With DFT-PBEsol, we obtain for ordered Ta0.5Nb0.5N (P-3m1, no. 164) (sheared by +2.25% between the [1-100] and [0001] axes) an electronic density of states near the Fermi level (within about 0.2 eV) of 0.204 states/eV per atom, a strain energy Es of 3.657 meV/atom and a shear stress of 4.976 GPa.
Calculations on CaMgNH (C2, no. 5) with LAK yield an electron band mass of 1.29 m0.
Calculations on CuAu-ordered In0.5Ga0.5Sb with DFT (LDA) yield a V/N of 30.3 Å³/atom.
Calculations on LiAu2Sb2 (lithium gold antimonide) (I4/mmm, no. 139) with DFT-PBE yield a ΔEf of -0.08 eV per atom.
With DFT-PBE, we obtain for Ag2S (Pn-3m) a softest optical mode frequency at q = 0 (negative if unstable) of 25.99 cm^-1.
With WC, we obtain for KCaCO3F (P-6m2) (-1.2% biaxial strain in the (0001) plane) a V/N of 13.9 Å³/atom. In the lab, unstrained KCaCO3F (P-6m2) shows a volume of 14.34 Å³/atom (295 K, diffraction).
With SevenNet-l3i5 (machine-learned potential), we obtain for Ti3Co3GeSi2 (P-62m, no. 189) a V/N of 13.2 Å³/atom.
Calculations on In2GaSb2As (Imm2, no. 44) with PBE+D3(BJ) yield a ΔEf of -0.10 eV per atom.
Calculations on ZrN (zirconium nitride) (P-6m2, no. 187) with PET-OMat-S (machine-learned potential) yield a V/N of 12.4 Å³/atom. In experiments on ZrN (Fm-3m), the volume is 11.99 Å³/atom (diffraction).
With PET-MAD-S 1.6 (machine-learned potential), we obtain for ordered NaMg0.5Zn0.5As (P-4m2, no. 115) (under biaxial strain of +2% in the (001) plane) (remark: without LO-TO splitting) a highest phonon wavenumber at q = 0 (without LO–TO splitting) of 305 cm^-1.
Calculations on La2TiRuO6 (P4/mmm) with DFT-PBE yield an electronic density of states near the Fermi level (within about 0.2 eV) of 0.253 states/eV per atom.
With PET-OMAD-S (machine-learned potential), we obtain for Zn3S2Se (P3m1, no. 156) a softest optical mode frequency at q = 0 (negative if unstable) of 51.88 cm^-1.
With hybrid DFT (HSE06), we obtain for a nanosheet of ordered W0.5Mo0.5Se2 (remark: doubtful: the gap is so narrow that the bands may be crossed or inverted) a calculated VBM–CBM gap of 0.11 eV.
With GFN1-xTB (tight binding), we obtain for WSSe (P-3m1, no. 164) (under biaxial strain of +2.4% in the (0001) plane) a strain energy Es of 13.43 meV/atom and a mean in-plane stress σ∥ (positive = tensile) of 4.813 GPa.
With PET-MAD-S 1.6 (machine-learned potential), we obtain for Ni2NBr (P3m1, no. 156) (external pressure of 15 GPa) a V/N of 12.6 Å³/atom.
With DFT (r2SCAN), we obtain for Cs4CuMnF8 (cesium copper manganese fluoride) (I4/mcm, no. 140) a magnetization M of 0.43 μB/atom.
With MACE-MPA-0 (machine-learned potential), we obtain for ordered ZnS0.5Se0.25Te0.25 (Pmm2, no. 25) (-3% biaxial (010) strain at constant perpendicular cell length) a strain energy Es of 18.56 meV/atom and a mean in-plane stress σ∥ (positive = tensile) of -4.556 GPa.
Calculations on Cs2SeBr6 (Fm-3m, no. 225) (-1.2% uniaxial strain parallel to [111]) with HSE06@PBE yield a calculated minimum vertical band gap of 3.101 eV.
Calculations on ordered Sn0.2Si0.8 (Cm, no. 8) (under biaxial strain of +2.4% in the (001) plane) with DFT-PBEsol yield a length of lattice vector a of 7.076 Å, a b lattice parameter of 4.095 Å, a c-axis length of 16.38 Å, a density of 3.268 g/cm³, an average nearest-neighbor distance ⟨dNN⟩ of 2.410 Å and a min. Sn–1NN distance of 2.542 Å.
Calculations on HfSnSi2O8 (P3, no. 143) with DFT-PBE yield a ΔEf of -2.51 eV per atom.
With DFT-PBE, we obtain for Mg3Zn3TeS2Se3 (P31m) a directional harmonic mean hole mass ⟨1/mh*⟩⁻¹ of 0.372 m0, a VRH shear modulus G of 19.89 GPa, a Young's modulus (Voigt–Reuss–Hill average) of 52.75 GPa, a C11 of 78.79 GPa and a C12 of 38.93 GPa.
With DFT (LDA), we obtain for MnTe (manganese telluride) (Cmcm, no. 63) a ΔEf of 0.00 eV per atom. Measurements on MnTe (P63/mmc) find a formation enthalpy of -26.6 kcal/mol, or -0.577 eV/atom (298 K, calorimetry).
Calculations on monoclinic TiO (under biaxial strain of -1% in the (001) plane) with DFT (LDA) yield a strain energy Es of 2.923 meV/atom and a mean in-plane stress σ∥ (positive = tensile) of -4.795 GPa.
Calculations on GeSi2 (P3m1, no. 156) with GW (G0W0 from PBE) yield a calculated VBM–CBM gap of 0.92 eV.
With rSCAN, we obtain for BaLu2Zr intermetallic (P-6m2, no. 187) an electronic density of states near the Fermi level (within about 0.2 eV) of 1.037 states/eV per atom and an avg. Fermi velocity vF of 2.916 10⁵ m/s.
With PBE+D3(BJ), we obtain for ordered Hf0.5Zr0.5S0.75Se1.25 (P3m1, no. 156) (under biaxial strain of +3% in the (0001) plane) an electron band mass of 0.55 m0.
With PBE+D3(BJ), we obtain for 2H-PbI2 (under biaxial strain of -0.75% in the (0001) plane) (remark: without LO-TO splitting) a highest phonon wavenumber at q = 0 (without LO–TO splitting) of 113 cm^-1. As measured, PbI2 (P-3m1) has a highest zone-centre phonon of 93.97 cm⁻¹ (film, Raman spectroscopy).
With DFT-PBE, we obtain for InCuH2O2 (P-4m2) (at 6 GPa) a V/N of 10.4 Å³/atom.
Calculations on PtPdGeSi (P2_1/m, no. 11) (under biaxial strain of +1% in the (001) plane) with DFT-PBE yield a V/N of 16.1 Å³/atom.
With B3LYP, we obtain for ordered Sn0.5Ge0.5S0.5Te0.5 (R3m, no. 160) (under biaxial strain of -1.2% in the (0001) plane) (remark: doubtful: the step to a band edge, which was taken from another method's bands, may not hold here) a calculated VBM–CBM gap of 0.78 eV.
With DFT-PBEsol, we obtain for SrPbCl4 (strontium lead chloride) (R-3m, no. 166) an electron band mass of 0.76 m0.
With DFT-PBEsol, we obtain for cotunnite-type MgH2 an energy relative to the rutile phase of 48.08 meV/atom.